Task: estimate the GLLB-SC result for Al2B3N5 (Imm2).
Answer: computed direct band gap 5.570 eV

Task: estimate the PBEsol result for Li2InScSe3S (P1, no. 1).
Answer: computed direct band gap 2.417 eV

Q: What does ωB97X give for Cd3BeSeTe3 (Pmm2, no. 25)?
A: The computed direct band gap is 5.820 eV.

Task: estimate the HSE06+D3 result for N2O (Pnma).
Answer: computed direct band gap 7.727 eV

Q: What does revPBE0 give for MgGeS2 (R-3m)?
A: The computed direct band gap is 2.556 eV.

Q: What does mTASK give for Mg2Si (Fm-3m) (+2.4% uniaxial strain along [001])?
A: The computed direct band gap is 2.999 eV.
As measured, unstrained Mg2Si (Fm-3m) has a smallest direct gap of 2.17 eV.

Q: What does DD-RSH-CAM give for SrSnV2O8 (P-3m1, no. 164) (-3% (11-20) biaxial strain)?
A: The computed direct band gap is 6.963 eV.

Q: What does r²SCAN+rVV10+SOC give for PtZr2S3Te3 (Cm) (remark: doubtful: the gap is so narrow that the bands may be crossed or inverted)?
A: The computed direct band gap is 0.215 eV.

Q: What does GFN1-xTB (tight binding) give for zinc-blende SiGe (F-43m) (-1% biaxial strain in the (110) plane)?
A: The computed direct band gap is 1.764 eV.

Task: estimate the DD-r²SCANH result for InGa3Al2Sb6 (Pmm2, no. 25).
Answer: computed direct band gap 0.886 eV

Q: What does DSH give for Na2YBiTe4 (P2/m, no. 10) (-2% (100) biaxial strain)?
A: The computed direct band gap is 2.301 eV.

Q: What does M06-2X give for rhombohedral Ca3SiO5 (+1% uniaxial deformation along [0001], cell otherwise fixed)?
A: The computed direct band gap is 7.076 eV.

Task: estimate the HSE06 result for CsCaP (P4/nmm, no. 129) (+0.5% (001) biaxial strain).
Answer: computed direct band gap 2.652 eV

Q: What does HSE06 give for ordered Sr0.5Ca0.5O (R-3m, no. 166)?
A: The computed direct band gap is 5.196 eV.

Q: What does GFN1-xTB (tight binding) give for ordered Ge0.125Si0.875 (Pmm2, no. 25)?
A: The computed direct band gap is 0.496 eV.

Q: What does SCAN0 give for YSc6InN8 (Cmmm, no. 65)?
A: The computed direct band gap is 2.427 eV.

Task: estimate the TPSSh result for GeHfO3 (P2_1/m, no. 11).
Answer: computed direct band gap 3.417 eV

Q: What does HSE06 give for Ga3BAs4 (P-4m2, no. 115) (in the unit cell of Ga3BP4)?
A: The computed direct band gap is 0.945 eV.

Q: What does HSE06 give for CdHgZn2Se4 (P3m1, no. 156) (in the unit cell of CdHgZn2S4)?
A: The computed direct band gap is 1.447 eV.

Task: estimate the DD-r²SCANH result for CdZn4Se3Te2 (Imm2, no. 44).
Answer: computed direct band gap 2.059 eV

Task: estimate the r²SCANh result for rock-salt AlN (+2.4% (001) biaxial strain).
Answer: computed direct band gap 6.777 eV
As measured, AlN (F-43m) has a smallest direct gap of 5.93 eV (film, spectroscopic ellipsometry).

Q: What does LAK give for InAlTe3 (P2_1/m, no. 11) (under +1.2% shear between [010] and [001])?
A: The computed direct band gap is 1.033 eV.

Task: estimate the r2SCAN result for Cd5ZnSTe5 (P3m1).
Answer: computed direct band gap 0.767 eV

Task: estimate the evGW@r²SCAN result for ordered Sc0.625Al0.375N (Pmmm, no. 47).
Answer: computed direct band gap 1.649 eV

Q: What does MS1 give for SrAg2Se2 (P-3m1, no. 164) (in the unit cell of SrAg2S2)?
A: The computed direct band gap is 0.974 eV.

Task: estimate the HISS result for RaMg2TeS2 (Immm, no. 71) (in the unit cell of RaMg2SeS2).
Answer: computed direct band gap 2.402 eV

Task: estimate the sX-LDA result for Ba2AgP (R3m, no. 160).
Answer: computed direct band gap 1.191 eV

Q: What does HSE06 give for In4GaBP6 (C222, no. 21)?
A: The computed direct band gap is 1.362 eV and the hole effective mass (harmonic mean over directions) is 0.223 m₀.

Q: What does vdW-DF-C09 give for GaVO4 (I-4, no. 82) (at 2 GPa)?
A: The computed direct band gap is 3.456 eV.

Task: estimate the HSE03 result for CsLaIn2I6 (R3) (+0.8% biaxial strain in the (0001) plane).
Answer: computed direct band gap 2.977 eV

Q: What does r2SCAN give for wakefieldite (YVO4) (under +1.5% shear between [001] and [100])?
A: The computed direct band gap is 3.338 eV.
Experimentally, unstrained YVO4 (I41/amd) has a band gap of 3.7 eV (host lattice of activated phosphor).

Task: estimate the HSE06 result for GaPS2Se2 (C2, no. 5) (in the unit cell of InPS2Se2).
Answer: computed direct band gap 3.133 eV